Calculated properties

## ordered BeS$_{0.5}$Se$_{0.5}$ [I-42d, #122]
DD-r2SCANH results
calculated band gap: 4.24 eV

## Ba2 Bi3 [Immm, #71], -2% (001) biaxial strain
HSE06 results
calculated band gap: 0.00 eV
expt.: unstrained Ba2 Bi3 (Immm): band gap 0 eV (a metal, no gap)

## F6 Ge1 Li2 [P-31m, #162], with the lattice vectors of Li$_2$SnF$_6$
DD-RSH-CAM results
calculated band gap: 13.52 eV

## ordered ZnS$_{0.25}$Se$_{0.75}$ [P-43m, #215], P = 4 GPa
HSE06 results
calculated band gap: 2.83 eV

## Lu2 O5 Si1 [I4$_1$/amd, #141], with the lattice vectors of Sc$_2$SiO$_5$
r²SCAN results
calculated band gap: 3.19 eV
expt.: unstrained Lu2 O5 Si1 (C2/c): optical gap 6.6 eV (8 K)

## Rb1 Se1 [P-6m2, #187]
MN15-L results
calculated band gap: 1.13 eV

## Cu2 W1 [I4/mmm, #139]
HSE06 results
calculated band gap: 0.00 eV

## Ta3Rh5 [Cmmm], -1.6% biaxial strain in the (001) plane
HSE06 results
calculated band gap: 0.00 eV

## TiO$_2$-II, ε$_{biax}$ = -1.5% in the (001) plane, all other strains zero
MVS results
calculated band gap: 3.18 eV
expt.: TiO2 (Pbcn): band gap 3.18 eV (powder, nanostructure, valence-loss EELS and UV-VIS diffuse reflectance)

## LuZrF6 [Fm-3m]
SCAN results
calculated band gap: 0.00 eV

## φ-AgIn$_2$ [I4/mcm, #140]
r²SCAN results
calculated band gap: 0.00 eV
expt.: band gap 0 eV (C16, a metal, no gap)

## La2 O4 Se1 Te1 Y2 [Amm2, #38]
r2SCAN0 results
calculated band gap: 3.85 eV

## Al1 Ga1 Te3 [Cc, #9], +1% (100) biaxial strain
r²SCAN results
calculated band gap: 0.79 eV

## Au3 Ge1 [Pm-3m, #221]
HSE06 results
calculated band gap: 0.00 eV

## Cd1 Hg2 Se5 Zn2 [I-4m2, #119]
HSE06 results
calculated band gap: 0.93 eV

## F2 Mn2 O1 S2 Sr2 [I4/mmm, #139]
vdW-DF2 results
calculated band gap: 0.48 eV

## Cd3HgTe4 [R3m], +1.5% uniaxial strain along [1-100]
evGW0@r2SCAN results
calculated band gap: 0.94 eV
expt.: Cd0.75Hg0.25Te (alloy, F-43m): optical gap 1.03 eV (film, electrodeposited, annealed at 300 C, optical absorption)

## Cu1 Ga2 Pt2 [P-3m1, #164]
rev-vdW-DF2 results
calculated band gap: 0.00 eV

## C1 Ge1 W2 [P6$_3$/mmc, #194], with the lattice vectors of Nb$_2$GeC
HSE06 results
calculated band gap: 0.00 eV

## Ag1 Li1 O2 [Pmna, #53], with the lattice vectors of PdAgO$_2$
HSE06 results
calculated band gap: 1.65 eV

## Pt1 S4 Sn1 [P-3m1, #164], +4.5% axial strain along [1-100] at fixed cross-section
HSE06+D3(BJ) results
calculated band gap: 1.31 eV

## P1 Ru1 Se1 [P2$_1$/c, #14], +0.75% (001) biaxial strain
MN12-SX results
calculated band gap: 0.94 eV

## Cd2 Rb2 S4 Sr1 [C2/m, #12], -1% (001) biaxial strain
DD-RSH-CAM results
calculated band gap: 3.66 eV

## HgCdZn6Se8 [P-42m]
LMBJ results
calculated band gap: 2.15 eV